{"formula": "Lu3Pt3In2Sn", "sg": "Amm2, #38", "xc": "PBE", "E_f [eV atom⁻¹]": -1.0}
{"formula": "Ge3Si5C5Sn3", "sg": "Pm", "xc": "MACE-MPA-0 (machine-learned potential)", "E_f [eV atom⁻¹]": 0.4}
{"formula": "MnFe2", "sg": "P-3m1", "xc": "PBE", "E_f [eV atom⁻¹]": 0.1}
{"formula": "Ta3Nb3Fe7", "sg": "R3m, #160", "xc": "r²SCAN", "remark": "doubtful", "E_f [eV atom⁻¹]": -0.1}
{"formula": "HgIn2Te4", "sg": "I-42m", "xc": "WC", "E_f [eV atom⁻¹]": -0.3}
{"formula": "LaCuNCl", "sg": "R3m, #160", "xc": "PBEsol", "remark": "doubtful: it includes the strain energy of another functional's geometry", "E_f [eV atom⁻¹]": -1.1}
{"formula": "Ag8OF3", "sg": "P-3m1", "xc": "SevenNet-l3i5 (machine-learned potential)", "E_f [eV atom⁻¹]": -0.6}
{"formula": "Ga3AlIn2N6", "sg": "P31m", "xc": "SevenNet-0+D3(BJ) (machine-learned potential)", "E_f [eV atom⁻¹]": -0.5}
{"formula": "WHfSe4", "sg": "Cm, #8", "case": "free-standing 2D crystal, 1 layer", "xc": "optB88-vdW", "E_f [eV atom⁻¹]": -0.7}
{"formula": "Sc3Al2N5", "sg": "Immm, #71", "xc": "WC", "remark": "doubtful: it includes the strain energy of another functional's geometry", "E_f [eV atom⁻¹]": -2.0}
{"formula": "TiP2O7", "sg": "P21, #4", "xc": "WC", "remark": "doubtful: it includes the strain energy of another functional's geometry", "E_f [eV atom⁻¹]": -2.4}
{"formula": "Zr3TaSi2Ge2", "sg": "Fmmm, #69", "xc": "PBE", "E_f [eV atom⁻¹]": -0.5}
{"formula": "α-KHF2", "sg": "I4/mcm, #140", "xc": "r²SCAN", "E_f [eV atom⁻¹]": -2.4, "measured": "formation enthalpy -920 kJ/mol (298 K)"}
{"formula": "Zn2SnSiO6", "sg": "R-3", "xc": "PBEsol", "E_f [eV atom⁻¹]": -1.9}
{"formula": "K4PbI6", "sg": "Pbam, #55", "xc": "PBE", "remark": "doubtful: it includes the strain energy of another functional's geometry", "E_f [eV atom⁻¹]": -1.4}
{"formula": "K2BiSbF12", "sg": "Cmmm", "xc": "LDA", "E_f [eV atom⁻¹]": -2.5}
{"formula": "Al5PSb3As", "sg": "Cm, #8", "xc": "PET-OMat-S (machine-learned potential)", "E_f [eV atom⁻¹]": -0.3}
{"formula": "Sr3CaAs2H2", "sg": "Fmmm, #69", "xc": "PBEsol", "E_f [eV atom⁻¹]": -0.9}
{"formula": "Pt4Se4TeS3", "sg": "P3m1", "xc": "PET-OMat-S (machine-learned potential)", "remark": "doubtful: it includes the strain energy of another functional's geometry", "E_f [eV atom⁻¹]": -0.3}
{"formula": "GdFe3", "sg": "R-3m, #166", "xc": "PBEsol", "E_f [eV atom⁻¹]": 0.0, "measured": "formation enthalpy -37.2 kJ/mol (298 K, solution calorimetry in molten Al)"}
{"formula": "H3OF", "sg": "Pnma, #62", "case": "free-standing 2D crystal, 1 layer", "xc": "PBEsol+D3(BJ)", "remark": "doubtful: it includes the strain energy of another functional's geometry", "E_f [eV atom⁻¹]": -1.4}
{"formula": "ScAuGa", "sg": "P63mc, #186", "xc": "PET-OMat-S (machine-learned potential)", "E_f [eV atom⁻¹]": -0.7}
{"formula": "Bi4Sb3AsSe6Te6", "sg": "Pm, #6", "xc": "PBE+D3(BJ)", "E_f [eV atom⁻¹]": -0.3}
{"formula": "PtP2SnSe6", "sg": "C2, #5", "xc": "rev-vdW-DF2", "E_f [eV atom⁻¹]": -0.1}